Simulation summary

With DFT (r2SCAN), we obtain for monoclinic LuBi7Sb8O32 [C2, No. 5] a volume per atom of 13 A^3/atom. With hybrid DFT (HSE06), we obtain for hexagonal gadolinium indate a volume per atom of 14 A^3/atom. Measurements on it find a volume of 14.27 Å³/atom (273 K, diffraction). With DFT (r2SCAN), we obtain for monoclinic InSbO4 (indium antimonate) [P21/c, No. 14] (non-spin-polarized) a volume per atom of 12 A^3/atom. With DFT (r2SCAN), we obtain for VTe7S8O32 [P1] a volume per atom of 15 A^3/atom. Calculations on monoclinic CsHg2Br5 [P21/m, No. 11] with DFT (r2SCAN) yield a volume per atom of 37 A^3/atom. When it is measured, the volume is 35.19 Å³/atom (diffraction). With DFT (r2SCAN), we obtain for rhombohedral Ni5Cu3 [R-3m, No. 166] a volume per atom of 11 A^3/atom. Calculations on triclinic Ba4Sn11RuO16 [P1, No. 1] with HSEsol yield a volume per atom of 19 A^3/atom. Calculations on orthorhombic Cs5AsS4Cl2 [Amm2, No. 38] with HSEsol yield a volume per atom of 39 A^3/atom. With DFT (r2SCAN), we obtain for tetragonal PaPt8 [I4/mmm, No. 139] a volume per atom of 16 A^3/atom. With DFT (r2SCAN), we obtain for triclinic Co8PdGe8Te7 [P1, No. 1] a volume per atom of 18 A^3/atom. With DFT (r2SCAN), we obtain for orthorhombic Ca2AgAu2 [Immm, No. 71] a volume per atom of 23 A^3/atom. Calculations on orthorhombic Sr3CuAg2 [Cmcm, No. 63] with r2SCAN+rVV10 yield a volume per atom of 30 A^3/atom. Calculations on orthorhombic K2AgTaTe4 [Fddd, No. 70] with r2SCAN+rVV10 yield a volume per atom of 36 A^3/atom. With DFT (r2SCAN), we obtain for triclinic ScTi7Ta8C16 [P-1, No. 2] a volume per atom of 11 A^3/atom. With DFT (r2SCAN), we obtain for cubic Rb3SbS3 [P213, No. 198] a volume per atom of 35 A^3/atom. Calculations on orthorhombic Ag8Hg3MnGe4O16 [Imm2, No. 44] with DFT (r2SCAN) yield a volume per atom of 15 A^3/atom. Calculations on rhombohedral Ti4CuN2 [R-3m, No. 166] with DFT (r2SCAN) yield a volume per atom of 12 A^3/atom. Calculations on orthorhombic Sr2SnS4 [Ama2, No. 40] with r2SCAN+rVV10 yield a volume per atom of 27 A^3/atom. Experiment gives it a volume of 26.61 Å³/atom (diffraction). With r2SCAN-L, we obtain for monoclinic Ca6Pd5 [C2/m, No. 12] a volume per atom of 26 A^3/atom. Calculations on Ru4Si3 [Pnma] with DFT (r2SCAN) yield a volume per atom of 13 A^3/atom. With r2SCAN+rVV10, we obtain for MnNb2O6 [Pbcn] a volume per atom of 12 A^3/atom. Experimentally, it has a volume of 11.73 Å³/atom (diffraction). With r2SCAN+rVV10, we obtain for scheelite-type neodymium arsenate a volume per atom of 13 A^3/atom. Calculations on trigonal Mg2Al7 [P-31m, No. 162] with DFT (PBEsol) yield a volume per atom of 17 A^3/atom. With r2SCAN+rVV10, we obtain for monoclinic ZnGeSbAs [Cc, No. 9] a volume per atom of 25 A^3/atom. Calculations on orthorhombic ZrCu5Al7 [Imm2, No. 44] with DFT (r2SCAN) yield a volume per atom of 14 A^3/atom. With r2SCAN+rVV10, we obtain for monoclinic AuV2Se4 [Cm, No. 8] a volume per atom of 20 A^3/atom. Calculations on tetragonal Ba2NbVO6 [I4/mmm, No. 139] with hybrid DFT (HSE06) yield a volume per atom of 13 A^3/atom. With DFT (r2SCAN), we obtain for hexagonal Zr2HgN [P63/mmc, No. 194] a volume per atom of 17 A^3/atom. With r2SCAN+rVV10, we obtain for Ag2HgSnTe2Se2 [C2] a volume per atom of 30 A^3/atom. With hybrid DFT (HSE06), we obtain for Ag4Bi2O5 [Pnna] a volume per atom of 17 A^3/atom. Experimentally, Ag4Bi2O5 (Pnna) has a volume of 16.22 Å³/atom (diffraction). With DFT (r2SCAN), we obtain for ilmenite-type ZnGeO3 [R-3] a volume per atom of 10 A^3/atom. With DFT (r2SCAN), we obtain for orthorhombic ThFe2Co3 [Cmmm, No. 65] a volume per atom of 15 A^3/atom.